Simulation summary

| Crystal | Symmetry | experiment | Functional | Atomic volume [Å³ per atom] |
|---|---|---|---|---|
| Ti2Co3RhSn2 | Pn-3m | - | r²SCAN | 14.5 |
| Ni3Ga2Ge | Pmma | - | r²SCAN | 13.8 |
| Al2MoO5 | C2/c | - | r²SCAN | 9.4 |
| BaB5O4 | Pmn21 | - | GGA-PBEsol | 9.7 |
| Ti2Fe3Al | P63/mmc | - | r²SCAN | 13.5 |
| LiScP | P-62m | - | r²SCAN | 15.9 |
| Cu3RuO4 | C2/m | - | r²SCAN | 11.8 |
| Na2Si | Fd-3m | - | r²SCAN | 27.6 |
| CuAuSe | C2/c | - | r2SCAN+rVV10 | 19.6 |
| AgSbO2F2 | C2/c | - | r2SCAN+U+rVV10 | 12.7 |
| Ti3Nb2Mn5 | Cmcm | - | r²SCAN | 14.9 |
| Ag3Ga2P3 | Pm | - | r2SCAN+rVV10 | 18.9 |
| La2BN3 | Pmmn | - | r²SCAN | 16.6 |
| Ta6GeBi | F4_132 | - | r²SCAN | 18.1 |
| Y5C3P | C2/m | - | r²SCAN | 20.0 |
| RbCr8O16 | P4/n | - | r²SCAN | 11.2 |
| La2PtBiSb | P3m1 | - | r2SCAN+D4 | 30.1 |
| CrIr | P4/mmm | - | r²SCAN | 13.6 |
| Ru2SiO7 | P2221 | - | r2SCAN+rVV10 | 11.2 |
| NiIn3O6 | P2_1/c | - | r2SCAN+U | 11.4 |
| BiCu3SnS4 | P3m1 | - | r2SCAN+rVV10 | 19.5 |
| BaCu2S2 | P2_1/c | BaCu2S2 (Pnma): volume = 19.67 Å³/atom (diffraction) | r²SCAN | 22.3 |
| Co7H | R-3m | - | GGA-PBEsol | 9.3 |
| Sr4CuO5 | C2/m | - | r²SCAN | 17.5 |
| SiB10P10 | I4_1md | - | GGA-PBEsol | 11.9 |
| La2SiN2S2 | C2/c | - | r2SCAN+rVV10 | 20.2 |
| Bi2ZnFeTe5 | P2/c | - | r2SCAN+rVV10 | 31.7 |
| Ge2Sb2S5 | P-3m1 | - | optB86b-vdW | 22.6 |
| LiFe(SO4)F | P-1 | - | r2SCAN+U | 11.2 |
| Ti2SeS2 | I4/mmm | - | r2SCAN+rVV10 | 18.6 |
| HfTiMn3SiH3 | P63mc | - | GGA-PBEsol | 9.7 |
| Cr3BeP2 | Pmc21 | - | r²SCAN | 12.0 |